Calculated properties

Task: estimate the DFT-PBEsol result for neutral Vac_Ga (site 2 of 4) in Ga4N3As (space group Pmn21) (32-atom cell, from the pure elements).
Answer: defect formation energy 4.14 eV

Q: What does DFT-HSE06 give for BaPdZnAl (space group R3m)?
A: The density of states within about 0.4 eV of the Fermi level is 0.580 states/eV per atom.

Q: What does HLE17 give for PtAuBi2(11-20) (space group R-3m) (4.0 Å film)?
A: The work function is 4.79 eV.

In the lab, undoped Cu2CdSnS4 (stannite, I-42m) shows a band gap of 1.29 eV (direct).
Q: What does evGW0@r2SCAN give for Hg_Cd in wurtzite-stannite Cu2CdSnS4 (1 in 4)?
A: The calculated widest gap near the Fermi level is 0.207 eV and the calculated gap between filled and empty levels is 0.207 eV.

Task: estimate the DFT-r2SCAN result for MgSc2B6(10-10) (space group P6/mmm) (14.0 Å film).
Answer: surface energy 2.94 J/m2

In the lab, DyH2 (Fm-3m) shows a volume of 11.72 Å³/atom (diffraction).
Task: estimate the DFT-PBEsol result for DyH2 (space group Fm-3m).
Answer: volume 11.7 Å³/atom

Task: estimate the rVV10 result for neutral Vac_S (site 1 of 3) in NbW3S3Se5 (space group P3m1) (36-atom cell, from the pure elements).
Answer: defect formation energy 3.61 eV

Task: estimate the DFT (LDA) result for CaMg3Mo4O16 (space group C2) (remark: doubtful: it includes the strain energy of another functional's geometry).
Answer: energy of formation -2.70 eV/atom